Calculated properties

Formula; Space group; Theory; Formation energy [eV/atom]; experiment
MoGe; P213; r2SCAN meta-GGA; -0.07; -
NaO3Ta; R-3c, No. 167; r2SCANh; -2.90; NaO3Ta (orthorhombic perovskite, Pnma): formation enthalpy = -1378 kJ/mol (powder, 298 K, oxide melt solution calorimetry with thermochemical cycle)